formula	space group	system	functional	remark	result	experimental value
Pb3Mo2O7	I4/mmm	-	r2SCAN	-	density of states N(E) averaged over approximately EF ± 0.4 eV 0.416 states/eV per atom	-
Bi2S3	-	sheet	HSE06	-	calculated Eg^dir 2.291 eV	-
Rb2HgF4	I4/mmm	at p = 1 GPa	r2SCAN	-	unit-cell edge length a 4.547 Å; c 13.69 Å; crystal density 5.251 g/cm^3; nearest-neighbor distance averaged over all atoms 2.376 Å; minimum first-shell coordination distance d_min of Hg 2.257 Å; maximum first-shell bond length around mercury 2.273 Å	Rb2HgF4 (I4/mmm) at ambient pressure: a = 4.556 Å (single crystal, single-crystal diffraction)
PtIrGeSi	Pmn21	uniaxial strain ε = -1% along [010]	PBEsol	-	maximum first-shell bond length around platinum 3.028 Å; average strain perpendicular to the loading direction 0.323 %	-
ordered Hf0.5Zr0.5F4	P2	-	PBE+D3(BJ)	doubtful	mh* (harmonic average over directions) 2.923 mₑ	-
Ba3SrH6N2Se12	P-6	-	PBE	-	cell volume per atom 24.4 Å³/atom	-
CuPt-type GaAs0.5Sb0.5	-	-	PBEsol	without LO-TO splitting	highest-frequency Γ mode without LO–TO splitting 250 cm^-1	-
KLaHfTiO6	Pmm2	(100) plane strained biaxially by +2.4%, remaining dimensions unchanged	MACE-MPA-0 (machine-learned potential)	-	strain energy per atom 12.73 meV atom⁻¹; average in-plane normal stress (+ tensile, − compressive) 5.768 GPa	-
Ca3ScMnO6	C2/c	-	r2SCAN	-	net magnetization 0.36 μ_B/atom	-
RuNiSi2	P21	+1.6% uniaxial strain along [001], other dimensions held	PBEsol	-	strain energy per atom 3.157 meV atom⁻¹; axial stress under uniaxial loading (tensile positive) 5.400 GPa	-
ordered AlP0.5As0.5	R3m	-	PET-OMat-S (machine-learned potential)	-	elastic stiffness constant C44 37.72 GPa; Poisson's ratio (Voigt–Reuss–Hill average) 0.257; theoretical Vickers hardness (Hv, empirical model) 6.440 GPa; longitudinal sound speed in the polycrystalline material 6.603 km s⁻¹; S-wave velocity of the polycrystalline material 3.774 km s⁻¹; Debye temperature derived from elastic moduli 444.5 K	-
Nb2WVO8	Cmm2	-	PBE	not the ground state	density of states N(E) averaged over approximately EF ± 0.4 eV 0.373 states/eV per atom; spin polarisation of the electronic states near the Fermi level 13.67 %; largest on-site spin moment 1.622 μB	-
fluorite IrO2	Fm-3m	-	PBE	-	density of states N(E) averaged over approximately EF ± 0.2 eV 0.459 states/eV per atom; average Fermi velocity 4.708 10⁵ m/s	-
SnSi3O8	Cmmm	+2.25% shear strain between [010] and [001]	HSE06@PBE	-	calculated E_gap 5.49 eV	-
ordered Hf0.5Ti0.5Si2	F222	-	PBEsol	-	density of states N(E) averaged over approximately EF ± 0.2 eV 0.346 states/eV per atom	-
La2YTaO7	Cmmm	-	PBE	-	crystal density 6.653 g/cm^3; nearest-neighbor distance averaged over all atoms 2.163 Å; unit-cell edge length a 7.576 Å; b-axis length 11.07 Å; c 3.928 Å; mean Y-site bond distance (CN = 8) 2.532 Å	-
NbTa2MoC4	Cmm2	-	MACE-MPA-0 (machine-learned potential)	-	formation enthalpy -0.21 eV atom⁻¹	-
Ta	Fm-3m	-	r2SCAN	-	density of states N(E) averaged over approximately EF ± 0.2 eV 1.101 states/eV per atom; average Fermi velocity 5.858 10⁵ m/s; energy relative to bcc 240.9 meV atom⁻¹	-
Pb2SSe	R-3m	+1% biaxial strain in the (0001) plane	HSE06@PBE	-	calculated E_gap 0.50 eV	unstrained PbS0.5Se0.5 (alloy, Fm-3m): band gap 0.33 eV (300 K)
ZB GaAs	-	uniaxial strain ε = +2% along [111]	HSE06@PBE	-	calculated E_gap 1.07 eV	unstrained GaAs (zincblende, F-43m): band gap 1.43 eV
Ag6InSn	P4/mmm	(001) biaxial strain, ε = +2%	LDA	-	density of states N(E) averaged over approximately EF ± 0.2 eV 0.303 states/eV per atom; strain energy per atom 2.343 meV atom⁻¹; average in-plane normal stress (+ tensile, − compressive) 1.083 GPa	-
ThP2C	R-3m	-	r2SCAN	without LO-TO splitting	highest-frequency Γ mode without LO–TO splitting 1132 cm^-1	-
SrC2-II	C2/c	-	MACE-MPA-0+D3(BJ) (machine-learned potential)	-	cell volume per atom 18.8 Å³/atom	volume 19.25 Å³/atom (diffraction)
MgAg2SiS4	I-4	(001) biaxial strain, ε = +4.5%	PBEsol	-	cell volume per atom 21.5 Å³/atom	-
ordered Hf0.5Zr0.5N	P-6m2	uniaxial strain ε = -0.5% along [1-100]	WC	-	density of states N(E) averaged over approximately EF ± 0.2 eV 0.265 states/eV per atom	-
YAlN2	R-3m	-	PBEsol	-	min. optical phonon freq. at Γ (imag. as negative) 168.1 cm^-1; ε∞ (isotropic average) 8.210; direction-averaged n(0) 2.865; birefringence (ne − no) 0.057	-
ZnSiN2	R3m	-	GW (G0W0@PBE)	-	calculated Eg^dir 1.990 eV	-
CaSeO4	Cmcm	on the lattice of CaSO4	HSE06@PBE	-	calculated Eg^dir 6.611 eV	-
Nb6RhPt	P4/mmm	-	r2SCAN	-	density of states N(E) averaged over approximately EF ± 0.2 eV 0.904 states/eV per atom	-
TaNbO5	P21/m	(001) biaxial strain, ε = +3%	PBE	-	unit-cell edge length a 3.988 Å; b-axis length 7.986 Å; c 6.752 Å; crystal density 5.713 g/cm^3; nearest-neighbor distance averaged over all atoms 1.964 Å; minimum first-shell coordination distance d_min of Nb 1.879 Å	-
ZrSnGeSi3N8	R3m	uniaxial strain ε = +1.2% along [0001]	GLLB-SC	-	electron band mass 0.21 mₑ	-
FePtGe2	P21	(001) plane strained biaxially by +2.4%, remaining dimensions unchanged	PBE	-	net magnetization 0.00 μ_B/atom	-